Calculated properties

rev-vdW-DF2 predicts that H2Mg2O3 (space group P-3m1, No. 164) has a calculated smallest valence-to-conduction band gap at the same k-point of 3.873 eV.

LDA gives Sr2ZnF6 (space group I4/mmm, No. 139) a formation energy per atom of -3.85 eV atom⁻¹.

PBEsol+DMFT gives Hf2TiO5 (space group Cmc21) (at 6 GPa) a largest screened d-shell local moment in the paramagnetic phase of 1.859 Bohr magnetons and a largest instantaneous d-shell magnetic moment of 2.026 Bohr magnetons.

EAM (force field) predicts that Ta2Co9Ni (space group P4/mmm, No. 123) has a GH of 75.96 GPa, an E_Hill of 202.4 GPa, an elastic modulus C11 of 265.4 GPa, an elastic modulus C12 of 174.9 GPa, an elastic modulus C13 of 169.6 GPa and an elastic modulus C33 of 251.6 GPa.

optPBE-vdW gives perfluoropentacene (space group C2/m, No. 12) a mean atomic volume of 12.3 Å³/atom. In the lab, C22F14 (C2/m) shows a volume of 12.50 Å³/atom (diffraction).

PET-OMat-S (machine-learned potential) predicts that RuZrVN2 (space group R3m, No. 160) has a formation energy per atom of -0.77 eV atom⁻¹.

BEEF-vdW predicts that CaSn2Bi2 (space group R-3m, No. 166) (-3% equibiaxial strain in (10-10)) has a density of states N(E) averaged over approximately EF ± 0.2 eV of 0.093 states/eV per atom.

HSE06+D3(BJ) predicts that LiH4PCO3 (space group P21/c, No. 14) (+2.4% [010] uniaxial strain) has an electron band mass of 0.63 m_e.